Simulation summary

* tetragonal Hf₂RhPt₃ [P4mm], lattice parameters set to Hf₂RhAu₃ values: r²SCAN-L average DOS within approximately ±0.2 eV of the Fermi level 0.880 states/eV per atom
* L12 TiPd₃ [Pm3̄m], +3% [111] uniaxial strain: LAK (remark: doubtful: the average over energy may be far from the value at the Fermi level itself, and can even change the other way) average DOS within approximately ±0.2 eV of the Fermi level 0.658 states/eV per atom, average Fermi velocity 2.030 10⁵ m/s
* rhombohedral Ta₃C₂ [R3̄c]: SCAN+rVV10 average DOS within approximately ±0.2 eV of the Fermi level 0.443 states/eV per atom
* orthorhombic MoAgNi₂ [Pmm2], lattice parameters set to MoRuNi₂ values: BLYP average DOS within approximately ±0.2 eV of the Fermi level 1.131 states/eV per atom, average Fermi velocity 2.272 10⁵ m/s
* CaAlF6 [Fm-3m], +1.5% uniaxial strain along [111], other dimensions held: HSE06 average DOS within approximately ±0.2 eV of the Fermi level 1.246 states/eV per atom, E_strained − E_unstrained 0.889 meV/atom, uniaxial stress (tension positive) 1.018 GPa
* tetragonal CuAuSn [I4/mmm], +3% [110] uniaxial strain: r²SCAN+SOC average DOS within approximately ±0.2 eV of the Fermi level 0.293 states/eV per atom, E_strained − E_unstrained 3.619 meV/atom, uniaxial stress (tension positive) 1.751 GPa
* CaAgMgSi2 [I-4m2]: PBEsol average DOS within approximately ±0.2 eV of the Fermi level 0.191 states/eV per atom
* rhombohedral LaCu [R3̄m]: PBEsol average DOS within approximately ±0.2 eV of the Fermi level 1.094 states/eV per atom, bare c-axis plasma frequency ω_p,c 3.218 eV, ρ × λ (directional average) 13.33 10⁻¹⁶ Ω m², bulk resistivity × MFP, basal plane 12.71 10⁻¹⁶ Ω m², out-of-plane (c-axis) ρλ product 14.76 10⁻¹⁶ Ω m²
* cubic RbSrMgIn [F4̄3m], lattice parameters set to BaSrMgIn values: r²SCAN+rVV10 average DOS within approximately ±0.2 eV of the Fermi level 0.889 states/eV per atom, average Fermi velocity 4.299 10⁵ m/s
* cubic MnSi₂ (manganese disilicide) [Fm3̄m]: OFR2 average DOS within approximately ±0.2 eV of the Fermi level 0.514 states/eV per atom, average Fermi velocity 5.480 10⁵ m/s, spin polarization around the Fermi energy -26.35 %, largest single-site spin moment (m_max) 1.819 Bohr magnetons
* tetragonal Sc₃NiZn₂ [P4/mmm]: SCAN average DOS within approximately ±0.2 eV of the Fermi level 0.662 states/eV per atom
* rhombohedral Sr₂FeAgO₆ [R3̄]: HSE06 (remark: doubtful: the cells may be in different spin or electronic states, so their differences needn't come from the stated change) average DOS within approximately ±0.2 eV of the Fermi level 0.175 states/eV per atom, spin polarization around the Fermi energy -8.16 %
* orthorhombic Ti₄AgAl₃ [Pmmm]: LDA average DOS within approximately ±0.2 eV of the Fermi level 0.955 states/eV per atom
* trigonal W₂MoSi₂C₅ [P3m1]: LDA average DOS within approximately ±0.2 eV of the Fermi level 0.411 states/eV per atom
* Ti6Al2C [P4/mmm]: LDA average DOS within approximately ±0.2 eV of the Fermi level 1.013 states/eV per atom
* tetragonal TiTaCu [P4/nmm], pressure: 9 GPa: HISS average DOS within approximately ±0.2 eV of the Fermi level 0.721 states/eV per atom
* orthorhombic Co₂N (dicobalt nitride) [Pnnm], (001)-plane biaxial strain: +2.4%, cell clamped out of plane: LDA average DOS within approximately ±0.2 eV of the Fermi level 0.896 states/eV per atom, E_strained − E_unstrained 18.68 meV/atom, mean in-plane stress σ_∥ (positive = tensile) 14.16 GPa
* orthorhombic Mo₅Ir [Cmmm]: WC average DOS within approximately ±0.2 eV of the Fermi level 1.156 states/eV per atom
* SnTi2O [Cmmm]: r²SCAN average DOS within approximately ±0.2 eV of the Fermi level 0.343 states/eV per atom, average Fermi velocity 4.020 10⁵ m/s
* monoclinic ordered Hf₀.₅Ti₀.₅Se₂ [P2/m], pressure: 2 GPa: optB88-vdW average DOS within approximately ±0.2 eV of the Fermi level 0.233 states/eV per atom
* orthorhombic AgNiCu₂ [Pmm2]: optPBE-vdW average DOS within approximately ±0.2 eV of the Fermi level 0.509 states/eV per atom, average Fermi velocity 4.779 10⁵ m/s
* orthorhombic HfNbCSi [Pmn2₁]: PBEsol average DOS within approximately ±0.2 eV of the Fermi level 0.507 states/eV per atom, arithmetic mean of the Voigt and Reuss shear moduli 80.48 GPa, aggregate Young's modulus Y (VRH) 205.1 GPa, Poisson's ratio (Voigt–Reuss–Hill average) 0.274, speed of sound (longitudinal, polycrystalline) 5.428 km s⁻¹, shear sound speed (polycrystalline) 3.028 km s⁻¹
* Mo (molybdenum), -0.8% (111) biaxial strain: OFR2 average DOS within approximately ±0.2 eV of the Fermi level 0.602 states/eV per atom, average Fermi velocity 8.130 10⁵ m/s, intraband plasma frequency ω_p (isotropic average) 8.780 eV, unscreened plasma energy in the basal plane 8.784 eV, bare c-axis plasma frequency ω_p,c 8.771 eV, ρ × λ (directional average) 5.938 10⁻¹⁶ Ω m² [lab value: Mo (Im-3m): product of resistivity and mean free path = 7.7 10⁻¹⁶ Ω m² (film, 295 K, by Fuchs' model, Fuchs-Sondheimer fit of resistivity against thickness); unstrained Mo (Im-3m): plasma energy = 7.46 eV (Drude fit by eye to infrared optical constants), plasma energy = 7.5 eV, plasma energy = 7.2 eV (295 K, Drude fit)]
* tetragonal PbCdSn₂Sb₄ [I4̄], -0.8% (001) biaxial strain: r²SCAN average DOS within approximately ±0.2 eV of the Fermi level 0.315 states/eV per atom, E_strained − E_unstrained 0.490 meV/atom, mean in-plane stress σ_∥ (positive = tensile) -0.245 GPa
* PdNiGe2 [Pmc21], on the lattice of CoNiGe2: PBEsol average DOS within approximately ±0.2 eV of the Fermi level 0.268 states/eV per atom
* hexagonal MgCuP [P6̄2m]: WC average DOS within approximately ±0.2 eV of the Fermi level 0.034 states/eV per atom
* hexagonal Ti₂VB₆ [P6/mmm]: r²SCAN average DOS within approximately ±0.2 eV of the Fermi level 0.262 states/eV per atom
* tetragonal Al₄NPAs₂ [P4̄2m]: PBEsol average DOS within approximately ±0.2 eV of the Fermi level 0.039 states/eV per atom
* tetragonal PdNiGe [P4/nmm], +1% [110] uniaxial strain: TASK average DOS within approximately ±0.2 eV of the Fermi level 0.152 states/eV per atom
* Ru2PtAl3 [Cmmm], at 3 GPa: HSE03 average DOS within approximately ±0.2 eV of the Fermi level 0.161 states/eV per atom
* rhombohedral Pd₃Si₂ [R3̄m]: LDA average DOS within approximately ±0.2 eV of the Fermi level 0.481 states/eV per atom
* BaZrAg [P4/nmm]: r²SCAN+SOC average DOS within approximately ±0.2 eV of the Fermi level 1.359 states/eV per atom